First-principles data

GaAl<sub>4</sub>Sb<sub>2</sub>As<sub>3</sub> (space group #119) was studied in HSE06, where its calculated band gap equals 1.41 eV.
LiAgCrO4 (space group I-4) (+3.6% uniaxial strain along [001]) was studied in HSE06, where its mean transverse strain ε<sub>trans</sub> equals -1.651 %.
KLiTlAs (space group #160) was studied in HSE06, where its atomic volume equals 28.7 Å³/atom.
C<sub>31</sub>H<sub>19</sub>N<sub>3</sub> (space group #9) (at a pressure of 3 GPa) was studied in rVV10, where its m<sub>h</sub>* (harmonic average over directions) equals 2.425 m_0.
Within PBEsol, CsNpCuS<sub>3</sub> (space group #63) (+3% uniaxial strain parallel to [010]) is found to have a net magnetic moment μ of 0.50 Bohr magnetons per atom.
BaYCu<sub>2</sub>Pb<sub>2</sub> (space group #164) was studied in AM05, where its formation energy equals -0.35 eV per atom.
Within LDA, KMgSbBr<sub>2</sub>Cl<sub>4</sub> (space group #5) (remark: doubtful: it includes the strain energy of another functional's geometry) is found to have a formation energy of -1.75 eV per atom.
RuPt<sub>2</sub>AgCu<sub>4</sub> (space group #166) was studied in SevenNet-0 (machine-learned potential), where its compression modulus equals 165 GPa.
wolframite-type NiMoO4 (space group P2/c) was studied in optB88-vdW, where its maximum site-projected spin moment equals 1.492 μB. When NiMoO4 (C2/m) is measured, the ordered moment is 1.62 μB (for Ni, 1.5 K, neutron powder diffraction).
Within LDA, Ge3SnSe2Te2 (space group P4mm) (+1.6% uniaxial strain along [110]) is found to have a calculated E<sub>g</sub>^dir of 0.402 eV.
BaNb<sub>5</sub>O<sub>8</sub> (space group #83) was studied in PBEsol, where its formation energy equals -2.58 eV per atom.
Within PBEsol, BaMg<sub>2</sub>Au<sub>3</sub> (space group #123) (remark: doubtful) is found to have a DOS within ~0.2 eV of E<sub>F</sub> of 0.415 states/eV per atom.